Task: estimate the LAK result for Li3In (Fm-3m) (+3% uniaxial strain along [110]).
Answer: DOS within ~0.2 eV of EF 0.372 states/eV per atom and mean Fermi velocity ⟨vF⟩ 9.152 10⁵ m/s

Task: estimate the DFT-PBEsol result for ordered W₀.₈Mo₀.₂N (P6̄m2) ((0001) plane strained biaxially by -1.6%) (remark: doubtful).
Answer: DOS within ~0.2 eV of EF 0.548 states/eV per atom and energy difference ΔE with respect to the unstrained lattice 11.79 meV atom⁻¹

Q: What does DFT-PBEsol give for ordered AlP₀.₇₅As₀.₂₅ (R3m)?
A: The mass per unit volume is 2.718 g/cm3, the mean nearest-neighbour distance is 2.378 angstrom, the a-axis lattice constant is 3.905 angstrom, the c is 38.27 angstrom and the average nearest-neighbor distance at the 4-coordinate Al site is 2.392 angstrom.

Task: estimate the PBE0 result for HfS₃ (P2₁/m).
Answer: calculated min. direct gap 2.936 eV
As measured, HfS3 (monoclinic ZrSe3-type, P21/m) has a smallest direct gap of 2.3 eV (nanostructure, UV-vis-NIR absorption).

Q: What does DFT-PBEsol give for η-AuSn₄ (Ccce)?
A: The DOS within ~0.2 eV of EF is 0.436 states/eV per atom.

Task: estimate the DFT (LDA) result for Mo₃Zr₂N₅ (R3̄m) (using the Ti₃Zr₂N₅ cell parameters).
Answer: mean nearest-neighbour distance 2.142 angstrom and average nearest-neighbor distance at the 6-coordinate Mo site 2.146 angstrom

Q: What does DFT-PBE give for ScGa₂AlN₄ (P3m1) (P = 8 GPa)?
A: The low-frequency dielectric constant is 11.

Q: What does DFT-PBEsol give for Li₈WO₆ (R3̄)?
A: The mass per unit volume is 4.372 g/cm3, the mean nearest-neighbour distance is 1.913 angstrom, the a-axis lattice constant is 5.370 angstrom, the c is 15.30 angstrom and the average nearest-neighbor distance at the 6-coordinate W site is 2.061 angstrom.

Task: estimate the DFT-PBEsol result for NaLiTa₂O₆ (R3) (remark: doubtful).
Answer: CBM effective mass 0.84 m₀

Q: What does MACE-MPA-0 (machine-learned potential) give for MgAl2HfO6 (P4/mmm)?
A: The Voigt–Reuss–Hill shear modulus is 118.6 GPa, the isotropic Young's modulus in the Voigt–Reuss–Hill (VRH) scheme is 296.8 GPa, the elastic constant C11 is 348.1 GPa, the elastic constant C12 is 118.8 GPa, the elastic constant C13 is 120.2 GPa and the elastic constant C33 is 376.9 GPa.

Q: What does DFT-PBEsol give for In₂GeSiO₇ (Cm) ((001) plane strained biaxially by +1.6%)?
A: The energy difference ΔE with respect to the unstrained lattice is 2.882 meV atom⁻¹ and the mean biaxial stress (tension positive) is 2.542 GPa.

Q: What does DFT-PBE give for rock salt CrN (Fm3̄m) (remark: not the ground state)?
A: The mass per unit volume is 6.150 g/cm3, the mean nearest-neighbour distance is 2.073 angstrom, the a-axis lattice constant is 4.146 angstrom and the average nearest-neighbor distance at the 6-coordinate Cr site is 2.073 angstrom.
When CrN (Fm-3m) is measured, the density is 6.14 g/cm³ (cubic, theoretical density) and a = 4.15 Å (cubic, 298 K).

Task: estimate the rev-vdW-DF2 result for BeLa₂Sb₂Te (P6̄m2).
Answer: volume 38 A^3/atom

Q: What does DFT-PBEsol give for ordered Sc₀.₅Al₀.₅N (R3m) ((101̄0) plane strained biaxially by +1.5%)?
A: The CBM effective mass is 1.80 m₀.

Task: estimate the MEAM (force field) result for Fe₂Ni (C2/m).
Answer: volume 12 A^3/atom

Task: estimate the r2SCAN+rVV10+SOC result for NiIrSi2 (P21) (at 12 GPa).
Answer: Fermi-level density of states 0.312 states/eV per atom

Task: estimate the rVV10 result for TaPtS₂Se₂ (C2/m).
Answer: formation energy from the elements -0.5 eV atom⁻¹

Task: estimate the PBE+D3(BJ) result for Zn3P2 (Pn-3m).
Answer: volume 18 A^3/atom
Experimentally, Zn3P2 (P42/nmc) has a volume of 18.59 Å³/atom (diffraction).

Q: What does DFT-PBEsol give for NaLiCu₂Se₂ (P4mm)?
A: The a-axis lattice constant is 3.914 angstrom, the c is 6.780 angstrom, the mass per unit volume is 5.037 g/cm3, the mean nearest-neighbour distance is 2.605 angstrom and the min. Li–1NN distance is 2.798 angstrom.

Q: What does B3LYP give for cubic SrTiO3 (Pm-3m) (+1% uniaxial strain along [001])?
A: The calculated E_gap is 3.5 eV.
When unstrained SrTiO3 (Pm-3m) is measured, the band gap is 3.2 eV (powder, photoelectrochemical photocurrent spectrum).

Task: estimate the DFT (LDA) result for CaPbTi₂O₆ (P4/mmm).
Answer: calculated E_gap 1.9 eV

Q: What does DFT-HSE06 give for SnGeSb8Te14 (P2/m) (remark: doubtful: the step to a band edge, which was taken from another method's bands, may not hold here)?
A: The calculated E_gap is 0.2 eV.

Q: What does PBE+U give for NiZrO₃ (R3̄)?
A: The a-axis lattice constant is 5.358 angstrom and the c is 14.11 angstrom.

Task: estimate the AM05 result for chalcopyrite ZnGeP₂ ((001) plane strained biaxially by -3%).
Answer: calculated min. direct gap 1.602 eV
In experiments on unstrained ZnGeP2 (chalcopyrite, I-42d), the smallest direct gap is 2.37 eV (298 K).